DFT results

Crystal, Symmetry, Functional, Magnetic moment [μB per atom], experimental value
B2 CoFe, No. 221, LAK, 2.4, saturation moment per atom = 2.42 μB (magnetization)